DFT results

At the HSE06 level, the Bi2S2Se (100) surface [Immm] (12.2 Å thin film) (remark: doubtful: the cells may differ in a second way, such as a distortion that only some of them made, so their differences needn't come from the stated change) shows a calculated bandgap energy of 1.93 eV.
When KGdS2 (R-3m) is measured, the band gap is 3.76 eV (doped, band edge in photoluminescence excitation). At the HSE06 level, the KGdS2 (11-20) surface [R-3m] (4.0 Å thin film) shows a calculated bandgap energy of 3.77 eV.
At the HISS level, the FePd6Zn5 (100) surface [C2/m] (19.6 Å thin film) shows a calculated bandgap energy of 0.00 eV.
According to HSE06, a (311) slab of Ag (elemental silver) (approximately 10 Å thick, with Pt on the outermost Ag sites) has a calculated bandgap energy of 0.00 eV.
According to r2SCAN+rVV10, a 2D sheet of Ge2ZrF8 [C2/m] (number of layers: 3) has a calculated bandgap energy of 4.81 eV.
At the r2SCAN+SOC level, the (110) surface of Mg2PdAu8 [C2/m] (11.6 Å film) shows a calculated bandgap energy of 0.00 eV.
At the r2SCAN level, Zr2VMo2Ir [Cmcm] shows a calculated bandgap energy of 0.00 eV.
According to rev-vdW-DF2, the WTiSi2C4 (11-20) surface [P3m1] (6.3 Å thin film) has a calculated bandgap energy of 0.18 eV.
According to HSE06, the Pd3Au (100) surface [I4/mmm] (3.9 Å thin film) has a calculated bandgap energy of 0.00 eV.
Measurements on Sb2Se3 (phase not stated) find a band gap of 1.2 eV (direct, approximate). At the PBEsol+D3(BJ) level, Sb2Se3 [C2/m] (remark: doubtful: the gap is so narrow that the bands may be crossed or inverted) shows a calculated bandgap energy of 0.09 eV.
In the lab, MoSSe (P3m1) shows a band gap of 1.96 eV (film, 1 layer, 13 K, scanning tunnelling spectroscopy). According to LDA (VWN), a 2D sheet of 2H-MoSSe (layer number N = 1) has a calculated bandgap energy of 1.58 eV.
At the BLYP level, the Zr4Ta2C5 (010) surface [C2/m] (9.7 Å thin film) shows a calculated bandgap energy of 0.00 eV.
At the r2SCAN level, Na2AlGaP2H2 [Cm] shows a calculated bandgap energy of 2.42 eV.
According to PBEsol, Hf3Zr4Sc5Co2Bi4 [Amm2] has a calculated bandgap energy of 0.00 eV.
According to v2-sregTM, Hf3ZrSe8 [R-3m] has a calculated bandgap energy of 0.50 eV.
According to HSEsol, TiVO4 [C2221] (remark: doubtful) has a calculated bandgap energy of 1.34 eV.